Formula  Space group  Case  observed  Method  Remark  Result
Al2S3 (aluminium sulphide)  Cm, No. 8  -  Al2S3 (α, P61): band gap = 4.1 eV (300 K)  HSE06 hybrid DFT  -  theoretical energy band gap 2.86 eV
Ga2AsTe  P63/mmc  -  -  HSE06 hybrid DFT  -  E_form -0.15 eV per atom
MoNi5  P-62m  -  -  SevenNet-l3i5 (machine-learned potential)  -  K0 219 GPa
RhCoMnTa  I-4m2, No. 119  -  -  GGA-PBEsol  -  electronic density of states near the Fermi level (within about 0.4 eV) 1.032 states/eV per atom; isotropic shear modulus μ (Hill approximation) 101.7 GPa; E_VRH 264.8 GPa; maximum zone-centre vibrational frequency of the computational cell 239.8 cm-1; largest single-site spin moment (m_max) 2.202 Bohr magnetons; Voigt-Reuss-Hill Poisson ratio ν_VRH 0.301
VW2ZrSi4  C2/m, No. 12  -  -  PET-OMat-S (machine-learned potential)  -  lowest optical phonon frequency at Γ (imaginary shown as negative) -148.0 cm-1
PbSnO3 (lead metastannate)  P4mm, No. 99  -  -  rSCAN  -  average electron effective mass 0.28 mₑ
FeB-type titanium monosilicide  -  +4.5% [001]/[010] shear strain  -  r2SCAN meta-GGA  -  electronic density of states near the Fermi level (within about 0.2 eV) 0.284 states/eV per atom; elastic strain energy 9.335 meV per atom; τ 4.468 GPa
VZrHfS6  R3, No. 146  -  -  r2SCAN+D3(BJ)  -  electronic density of states near the Fermi level (within about 0.2 eV) 0.521 states/eV per atom; spin polarization around the Fermi energy 97.74 %; largest single-site spin moment (m_max) 1.218 Bohr magnetons
C2H2N6O4  P21/c  at 6 GPa  -  r2SCAN+D3(BJ)  -  theoretical min. direct gap 3.188 eV
Si9C7  R3m, No. 160  P = 2 GPa  -  rev-vdW-DF2  doubtful  electronic density of states near the Fermi level (within about 0.4 eV) 0.229 states/eV per atom
GaKGeO4  I-4, No. 82  -  -  PBEsol+D3  doubtful  directionally averaged hole effective mass (harmonic mean) 3.655 mₑ
Zr2IrNiGe4  Pm  +1.5% uniaxial strain along [001]  -  r2SCAN meta-GGA  -  unit cell dimension a 5.806 Å; lattice parameter b 3.736 Å; lattice parameter c 6.399 Å; D_calc 8.661 g/cm³; average nearest-neighbor distance 2.509 Å; shortest center-to-vertex distance in the Ni coordination polyhedron 2.418 Å
Au2Ba4O  P2_1/m, No. 11  -  -  MACE-MPA-0 (machine-learned potential)  without LO-TO splitting  maximum zone-center phonon frequency (no LO-TO splitting) 265 cm-1
BaSr2Mg3O6  C2  -  -  r2SCAN+rVV10  -  average electron effective mass 0.42 mₑ
magnetite (ferrosoferric oxide)  -  +1% [110] uniaxial strain  unstrained Fe3O4 (Fd-3m): volume = 10.57 Å³/atom (293 K, diffraction)  MACE-MPA-0 (machine-learned potential)  -  V/N 11.5 Å^3/atom
Cu4AgIr3  Cm, No. 8  -  -  GGA-PBEsol  -  V/N 13.2 Å^3/atom
In2AuAg2Co  P-4m2, No. 115  -  -  MACE-MPA-0 (machine-learned potential)  without LO-TO splitting  maximum zone-center phonon frequency (no LO-TO splitting) 143 cm-1
AgNCO  Cm, No. 8  -  -  revTPSS  -  theoretical min. direct gap 2.304 eV
A-type lanthanum(III) oxide  -  -  a = 3.937, c = 6.13 Å (hexagonal), density = 6.51 g/cm³ (theoretical full density)  GGA-PBEsol  -  unit cell dimension a 3.905 Å; lattice parameter c 6.036 Å; D_calc 6.789 g/cm³; average nearest-neighbor distance 2.418 Å; shortest center-to-vertex distance in the O coordination polyhedron 2.348 Å; longest center-to-vertex distance in the O coordination polyhedron 2.697 Å
Cu7AgO4  C2/m, No. 12  -  -  PBEsol0  -  theoretical min. direct gap 2.567 eV
AlGaIn2N4  Imm2, No. 44  -1% equibiaxial strain in (001)  -  SevenNet-l3i5 (machine-learned potential)  -  elastic strain energy 1.408 meV per atom; avg. in-plane stress (+ = tension) -1.669 GPa
Pt4NiCu3  P4/mmm  -  -  MVS  -  electronic density of states near the Fermi level (within about 0.2 eV) 0.641 states/eV per atom; spin polarization around the Fermi energy -41.36 %; largest single-site spin moment (m_max) 0.968 Bohr magnetons
La5BaSe8  I-4, No. 82  -  -  SevenNet-0 (machine-learned potential)  -  K0 60 GPa
Cd2Zn3Se3Te2  R3m  at 2 GPa  -  Stillinger-Weber (force field)  -  V/N 26.0 Å^3/atom